| Formula | Space group | System | Method | Remark | Result | experiment |
|---|---|---|---|---|---|---|
| Mo2Se3Te5Zr2 | - | atomically thin sheet | DFT (PBE) | doubtful | vacuum work function 4.53 eV | - |
| carbon (C) | - | atomically thin sheet | PET-OMAD-S (machine-learned potential) | - | wavenumber of the lowest-lying optical phonon at the Brillouin zone centre (negative if imaginary) 873.9 cm^-1 | - |
| O7SZn4 | F-43m | - | DFT (LDA) | - | bulk modulus B0 153 GPa | - |
| Mo7Ti | P2/m | +1.8% shear strain between [100] and [010] | PET-OMAD-S (machine-learned potential) | - | E(ε) − E(0) 1.503 meV/atom; τ_shear 1.765 GPa | - |
| Cd5HgSe6 | P3m1 | - | DFT (PBE) | doubtful: it includes the strain energy of another functional's geometry | formation energy per atom -0.54 eV atom⁻¹ | - |
| WMoSe4 | - | sheet, +1% biaxial strain in its plane | DFT (PBE) | - | directionally averaged hole effective mass (harmonic mean) 0.502 mₑ | - |
| Ge7Sn | Pmn21 | - | DFT (r2SCAN) | - | shear modulus (VRH average) 45.37 GPa; VRH Young's modulus 110.1 GPa; VRH Poisson's ratio 0.214; empirically predicted hardness HV 6.850 GPa; longitudinal acoustic velocity (polycrystalline average) 4.826 km/s; transverse wave speed cT in a polycrystalline solid 2.912 km/s | - |
| Ge2SiSn | P3m1 | -0.8% biaxial strain in the (0001) plane | GFN1-xTB (tight binding) | - | E(ε) − E(0) 1.273 meV/atom; mean in-plane stress σ∥ (positive = tensile) -0.972 GPa | - |
| AuBiIn | F-43m | - | PET-OMAD-S (machine-learned potential) | - | formation energy per atom -0.10 eV atom⁻¹ | - |
| CdN2Si | P-6m2 | on the lattice of ZnSiN2 | PBE+D3(BJ) | - | electronic density of states at the Fermi level N(EF) 0.358 states/eV per atom | - |
| AsB2N | R3m | on the lattice of B2NP | DFT (PBEsol) | without LO-TO splitting | highest phonon wavenumber at q = 0 (without LO–TO splitting) 1091 cm^-1 | - |
| CoRh | P3m1 | - | DFT (PBEsol) | - | density of electronic states g(E) within roughly 0.2 eV on either side of the Fermi level 1.255 states/eV per atom; mean Fermi speed 3.029 10⁵ m/s; spin polarization ratio near the Fermi energy -9.95 %; largest atomic spin magnetic moment 1.638 μB | - |
| Al2CPTl | P4mm | - | hybrid DFT (HSE06) | - | calculated minimum direct band gap 1.395 eV | - |
| high quartz (silica) | - | -1% biaxial strain in the (0001) plane | non-SCC DFTB (tight binding) | - | atomic volume 12.9 Å³ per atom | unstrained SiO2 (P6222): volume 13.23 Å³/atom (diffraction) |
| As2CdFeNa2 | P-4m2 | spins ferromagnetic | DFT (PBE) | - | net spin moment 0.58 μB per atom | - |
| MoTe4W | Cm | - | rev-vdW-DF2 | - | cell length a 14.28 Å; cell length b 3.542 Å; unit cell dimension c 6.135 Å; volumetric mass density 8.548 g/cm^3; average nearest-neighbor distance ⟨dNN⟩ 2.733 Å; cell angle beta (conventional cell) 98.25 deg | - |
| Cd2SeTe | P3m1 | - | GW (G0W0 from PBE) | - | calculated band-gap energy 0.94 eV | - |
| rammelsbergite (NiAs2) | Pnnm | +0.8% biaxial strain in the (001) plane | DFT (PBEsol) | - | density of electronic states g(E) within roughly 0.2 eV on either side of the Fermi level 0.410 states/eV per atom; E(ε) − E(0) 1.129 meV/atom; mean in-plane stress σ∥ (positive = tensile) 1.603 GPa | - |
| GeSiV | F222 | +1.6% biaxial strain in the (010) plane | DFT (PBE) | - | first-shell Ge bond distance (max.) 2.769 Å; out-of-plane strain normal to (010) -0.979 % | - |
| MoCoGe | P-62m | on the lattice of TiCoGe | DFT (PBEsol) | - | calculated band-gap energy 0.00 eV | - |
| C4Ta5Ti3 | P3m1 | -1.5% uniaxial strain along [0001] | DFT (PBEsol) | - | E(ε) − E(0) 3.636 meV/atom; σ (uniaxial, tension positive) -5.562 GPa | - |
| Al3AsIn5P7 | Cm | +1.5% biaxial strain in the (001) plane | DFT (PBEsol) | - | atomic volume 24.0 Å³ per atom | - |
| Au5Sb | R32 | - | DFT (PBE) | - | density of electronic states g(E) within roughly 0.2 eV on either side of the Fermi level 0.274 states/eV per atom | - |
| AlBiLa2O6 | P4/mmm | - | DFT (PBEsol) | - | formation energy per atom -2.43 eV atom⁻¹ | - |